Simulation summary

rhombohedral AgPb3BiTe5 [R3m] by HSE => calculated Eg (direct) 0.84 eV
tetragonal ordered GaSb0.25As0.25P0.5 [I-4] by HSE => calculated Eg (direct) 1.47 eV, crystal density 4.87 g/cm3, energy above the convex hull of competing phases 34 meV/atom
trigonal SrCu2CdCl6 [P312] by HSE => calculated Eg (direct) 3.58 eV
CsMg2InBr6 [P-6m2] by r²SCAN => calculated Eg (direct) 4.02 eV
tetragonal Ba2ThS6 [P4_2/nmc] by HSE => calculated Eg (direct) 2.33 eV [measured: band gap 2.46 eV (optical measurement)]
orthorhombic Ca2HgAs2 [Cmc2_1] by HSE => calculated Eg (direct) 0.93 eV
rhombohedral LiLaPo2 [R-3m] by r2SCAN+rVV10 => calculated Eg (direct) 2.14 eV
orthorhombic Pd2PtSe2Br2 [Immm] by HSE => calculated Eg (direct) 1.42 eV
monoclinic Tl2WO4 [C2] by HSE => calculated Eg (direct) 4.51 eV
monoclinic RbTaB2O6 [Cm] by HSE => calculated Eg (direct) 5.53 eV, calculated SOC-corrected band gap 5.12 eV
NaZn2ReN4 [P-1] by HSE => calculated Eg (direct) 3.13 eV
TaO2I [Cmcm] by r2SCAN+rVV10 => calculated Eg (direct) 1.25 eV
hexagonal SrBe3O4 [P-62c] by HSE => calculated Eg (direct) 5.73 eV
monoclinic GaAlGeO5 [C2/m] by HSE => calculated Eg (direct) 5.30 eV, crystal density 4.71 g/cm3
monoclinic NaBa3SiSb [P2_1/m] by r2SCAN+rVV10 => calculated Eg (direct) 0.63 eV
CsAg3S2 [C2/m] by HSE => calculated Eg (direct) 1.32 eV
orthorhombic K2Ni3S4 [Fddd] by HSE => calculated Eg (direct) 2.44 eV
tetragonal BeZnSn2As4 [I-4] by HSE => calculated Eg (direct) 1.15 eV
tetragonal BiOBr [P4/nmm] by HSE => calculated Eg (direct) 3.74 eV, calculated SOC-corrected band gap 2.91 eV, crystal density 7.24 g/cm3, energy above the convex hull of competing phases -51 meV/atom [measured: smallest direct gap 3.0 eV (293 K, optical absorption), band gap 2.8 eV (matlockite (PbFCl type), approximate), density 8.082 g/cm³ (tetragonal, 288 K)]
rhombohedral LiLuS2 [R-3m] by HSE => calculated Eg (direct) 4.23 eV, crystal density 5.25 g/cm3, energy above the convex hull of competing phases -64 meV/atom
trigonal Bi2InPSe3 [P3m1] by HSE => calculated Eg (direct) 1.30 eV
tetragonal Ca2LuO2N [I4/mmm] by r²SCAN => calculated Eg (direct) 1.31 eV
orthorhombic BaAg2GeS4 [I222] by HSE => calculated Eg (direct) 1.74 eV
BaSb2S4 [P21] by HSE => calculated Eg (direct) 1.70 eV, calculated SOC-corrected band gap 1.63 eV
rhombohedral SrHgO2 [R-3m] by HSE => calculated Eg (direct) 4.20 eV
Cs3Sb2I3Br6 [P3m1] by HSE => calculated Eg (direct) 2.19 eV
(NH4)3Ga2(PO4)3 [C2/c] by HSE => calculated Eg (direct) 6.24 eV
orthorhombic GeSb2O5 [Cmc2_1] by HSE => calculated Eg (direct) 3.62 eV
CaGe2O5 [Pbam] by HSE => calculated Eg (direct) 4.88 eV
monoclinic Nb2TeO7 [P2_1/c] by HSE => calculated Eg (direct) 3.10 eV, calculated SOC-corrected band gap 3.00 eV
Li2YInO4 [I-4m2] by r²SCAN => calculated Eg (direct) 3.73 eV
zinc-blende GaP [F-43m] by HSE => calculated Eg (direct) 2.72 eV, crystal density 4.09 g/cm3, energy above the convex hull of competing phases -453 meV/atom [measured: smallest direct gap 2.8 eV (zincblende, Γ15v to Γ1c), density 4130 kg/m³ (cubic -43m)]